First-principles data

Compound	Space group	lab value	Theory	Result
Si4TeS3	P-1	-	r2SCAN+D4	net magnetic moment μ 0.0 μ_B/atom
strontium indate	P6322	SrIn2O4 (Pnma): volume 13.10 Å³/atom (diffraction)	r2SCAN	V/N 18 Å3/atom